Computed values

In the lab, Ba(IO3)2·H2O (C2/c) shows a formation enthalpy of -1337 kJ/mol for Ba(IO3)2(H2O) (monoclinic, 298 K).
Q: What does revPBE give for monoclinic Ba(IO3)2·H2O (C2/c)?
A: The E_f is -0.9 eV/atom.

Q: What does rVV10 give for orthorhombic Sr2SnSe5 (P2_12_12)?
A: The E_f is -1.2 eV/atom.

Task: estimate the r2SCAN+rVV10 result for monoclinic Ca4GdO(BO3)3 (Cm).
Answer: E_f -3.3 eV/atom

Experimentally, Co2TiGa (Fm-3m) has a formation enthalpy of -216.8 kJ/mol (powder, 298 K, high-temperature direct synthesis calorimetry).
Q: What does vdW-DF3-opt2 give for Heusler Co2TiGa?
A: The E_f is -0.5 eV/atom.

Q: What does r2SCAN0 give for orthorhombic CsSc(SeO3)2 (Pnma)?
A: The E_f is -1.9 eV/atom.

Q: What does DFT-PBEsol give for hexagonal Sc5Sn3 (P6_3/mcm)?
A: The E_f is -0.7 eV/atom.

Q: What does LAK give for orthorhombic Cd2SiO4 (Fddd)?
A: The E_f is -2.2 eV/atom.

As measured, PbCO3 (Pnma) has a formation enthalpy of -699.1 kJ/mol (orthorhombic, 298 K).
Q: What does vdW-DF2 give for cerussite (PbCO3)?
A: The E_f is -1.5 eV/atom.

Experiment gives CeS (Fm-3m) a formation enthalpy of -456.5 kJ/mol (cubic, 298 K).
Q: What does optB86b-vdW give for CeS (Fm-3m)?
A: The E_f is -2.1 eV/atom.

Task: estimate the B3LYP result for Heusler Rh2MnSn (Fm-3m).
Answer: E_f -0.7 eV/atom

Experiment gives TiAl3 (I4/mmm) a formation enthalpy of -148 kJ/mol (at 298 K, by direct reaction calorimetry).
Task: estimate the PET-MAD (a learned potential that was trained on r2SCAN), at its own relaxed structure and not DFT's result for D022 TiAl3.
Answer: E_f -0.4 eV/atom

In the lab, K2WO4 (C2/m) shows a formation enthalpy of -1510.3 kJ/mol.
Q: What does BEEF-vdW, with its ensemble's spread give for K2WO4 (C2/m)?
A: The E_f is -2.3 eV/atom.

Task: estimate the RPBE result for tetragonal Ba2ZrS4 (I4/mmm).
Answer: E_f -1.9 eV/atom

Task: estimate the DFT-PBEsol result for lacunar spinel GaNb4S8.
Answer: E_f -1.1 eV/atom

Task: estimate the revPBE result for AlTi4N3 (P63/mmc).
Answer: E_f -1.3 eV/atom

Task: estimate the DFT-PBEsol result for Ba2EuSbO6 (Fm-3m).
Answer: E_f -2.6 eV/atom

Experimentally, HfB2 (P6/mmm) has a formation enthalpy of -336.1 kJ/mol, or -1.161 eV/atom.
Q: What does BEEF-vdW give for AlB2-type HfB2 (P6/mmm)?
A: The E_f is -1.0 eV/atom.

Task: estimate the HSEsol result for TiOBr (Pmmn).
Answer: E_f -2.5 eV/atom

Q: What does r2SCANh give for hexagonal Cr2GaC (P6_3/mmc)?
A: The E_f is 0.0 eV/atom.

Q: What does DFT-HSE06 give for 2-MnP4?
A: The E_f is -0.2 eV/atom.

Q: What does DFT-PBE give for trigonal EuMg2Sb2 (P-3m1)?
A: The E_f is -0.7 eV/atom.

Task: estimate the B3LYP result for L12 LaPd3.
Answer: E_f -1.0 eV/atom

Task: estimate the HSEsol result for kotoite-type Ni3(BO3)2.
Answer: E_f -2.0 eV/atom

Experimentally, H4B2O4 (phase not stated) has a formation enthalpy of -335.6 kcal/mol (single crystal, 298 K, reaction calorimetry).
Q: What does PET-OMATPES (a learned potential that was trained on r2SCAN), at its own relaxed structure and not DFT's give for monoclinic H4B2O4 (P2_1/c)?
A: The E_f is -1.4 eV/atom.